- Sr₂TiRuO₆ in P4/mmm, +0.75% (001) biaxial strain: PBE a-axis lattice constant 5.652 angstrom, lattice parameter c 3.871 angstrom, density 5.642 g/cm³, average nearest-neighbor distance 2.122 angstrom, shortest bond length from O to its first coordination sphere 1.935 angstrom, longest O bond length in the first coordination shell 2.018 angstrom
- Nb₄As₃P in C2, +1.6% (010) biaxial strain: r2SCAN a-axis lattice constant 4.926 angstrom, cell parameter along the b axis 11.51 angstrom, lattice parameter c 4.927 angstrom, density 7.460 g/cm³, average nearest-neighbor distance 2.599 angstrom, shortest bond length from Nb to its first coordination sphere 2.566 angstrom
- CdIn₂SnSb₄ in Cm, -0.75% (001) biaxial strain: PBEsol a-axis lattice constant 15.14 angstrom, cell parameter along the b axis 4.575 angstrom, lattice parameter c 8.019 angstrom, density 5.746 g/cm³, average nearest-neighbor distance 2.795 angstrom, shortest bond length from Cd to its first coordination sphere 2.765 angstrom
- WMoO₆ in P4/mmm, P = 4 GPa: PBEsol a-axis lattice constant 3.779 angstrom, lattice parameter c 7.557 angstrom, density 5.783 g/cm³, average nearest-neighbor distance 1.887 angstrom, shortest bond length from O to its first coordination sphere 1.884 angstrom, longest O bond length in the first coordination shell 1.895 angstrom
- sinoite (disilicon dinitride oxide), +2% (001) biaxial strain: PBEsol a-axis lattice constant 9.109 angstrom, cell parameter along the b axis 5.631 angstrom, lattice parameter c 4.834 angstrom, density 2.683 g/cm³, average nearest-neighbor distance 1.681 angstrom, shortest bond length from O to its first coordination sphere 1.647 angstrom; vs observed: Si2N2O (Cmc21): a = 8.891, b = 5.478, c = 4.83 Å (diffraction, on the paper's own axes); unstrained Si2N2O (sinoite, Cmc21): density = 2.84 g/cm³
- SnTiO₂Se in Pmm2, P = 20 GPa: PBEsol a-axis lattice constant 3.823 angstrom, cell parameter along the b axis 4.696 angstrom, lattice parameter c 3.827 angstrom, density 6.707 g/cm³, average nearest-neighbor distance 2.130 angstrom, shortest bond length from Se to its first coordination sphere 2.427 angstrom
- rock-salt strontium monotelluride in Fm3̄m: PBEsol a-axis lattice constant 6.607 angstrom, density 4.957 g/cm³, average nearest-neighbor distance 3.303 angstrom, shortest bond length from Te to its first coordination sphere 3.303 angstrom, longest Te bond length in the first coordination shell 3.303 angstrom; vs observed: a = 6.66 Å (cF8), density = 4.83 g/cm³ (rock-salt)
- Ca₂ZnGe₃H₂ in Pm, +1.6% (100) biaxial strain: PBE a-axis lattice constant 4.722 angstrom, cell parameter along the b axis 4.229 angstrom, lattice parameter c 7.311 angstrom, density 4.157 g/cm³, average nearest-neighbor distance 2.088 angstrom, shortest bond length from Zn to its first coordination sphere 1.752 angstrom